V3B2 (space group P4/mbm), +0.8% biaxial strain in the (001) plane by r²SCAN → volume 9.9 Å³ per atom [measured: unstrained V3B2 (P4/mbm): volume 10.02 Å³/atom (diffraction)]
VPd3 (space group P63/mmc), +1.5% biaxial strain in the (0001) plane by MVS → density of states within about 0.2 eV of the Fermi level 0.898 states/eV per atom, spin polarisation near the Fermi level 65.47 %, largest spin moment on one atom 1.510 μB
Sr2IrCoSi2 (space group P-4m2, #115) by HSE12s → density of states within about 0.2 eV of the Fermi level 0.386 states/eV per atom
YbRuSe3 (space group Pnma, #62) by GGA-PBEsol → shear modulus (Hill average) 30.79 GPa, Young's modulus (Hill average) 82.25 GPa, Poisson's ratio (Hill average) 0.336, longitudinal speed of sound in a polycrystal 3.805 km/s, transverse speed of sound in a polycrystal 1.893 km/s, elastic Debye temperature 233.9 K
Ba5Ga5Sn (space group P-6m2), +3.6% biaxial strain in the (0001) plane by PET-OMAD-S (machine-learned potential) → volume 31.5 Å³ per atom
CTe2 (space group P42/mnm), at 1.5 GPa by HSE06+D3(BJ) → computed band gap 0.60 eV
MgGa2GeN4 (space group Pmm2, #25) by AK13 → mean electronic relative permittivity 5.011, long-wavelength refractive index (mean over directions) 2.238
SnZrVS6 (space group P3m1, #156) by rev-vdW-DF2 → net moment 0.11 μB per atom
Ni6Al5Ge (space group Cmmm, #65) by GGA-PBEsol → volume 11.8 Å³ per atom
Zr6MnSn2 (space group P-62m) by PET-OMat-S (machine-learned potential) → energy of formation -0.39 eV per atom
AgAuGa2Te8 (space group P-1, #2) by GGA-PBEsol → density of states within about 0.4 eV of the Fermi level 0.510 states/eV per atom
Ga4SiC4 (space group P63mc), on the lattice of Al4SiC4 by SevenNet-l3i5 (machine-learned potential) → bulk modulus 190 GPa